{"compound": "Cu2Sb-type manganese aluminum germanide", "space_group": "P4/nmm", "measured": "volume 15.15 Å³/atom (diffraction)", "method": "r²SCAN", "atomic volume [A^3/atom]": 14.8}
{"compound": "HgCd2Te3", "space_group": "Cc", "method": "HSE06", "atomic volume [A^3/atom]": 35.3}
{"compound": "Y2Rh3Ge5", "space_group": "Ibam", "method": "r²SCAN", "atomic volume [A^3/atom]": 17.7}
{"compound": "Sc2Ni3Si4", "space_group": "Cmce", "method": "r²SCAN", "atomic volume [A^3/atom]": 13.4}
{"compound": "V5GaC2", "space_group": "Amm2", "system": "no spin", "method": "r²SCAN", "atomic volume [A^3/atom]": 11.7}
{"compound": "Sc4AgAl3", "space_group": "Pmmm", "method": "r²SCAN", "atomic volume [A^3/atom]": 19.5}
{"compound": "Ga4SnSb2Se", "space_group": "I-42m", "method": "optB86b-vdW", "atomic volume [A^3/atom]": 28.4}
{"compound": "ZrTi2Ni", "space_group": "Cmcm", "method": "r²SCAN", "atomic volume [A^3/atom]": 16.9}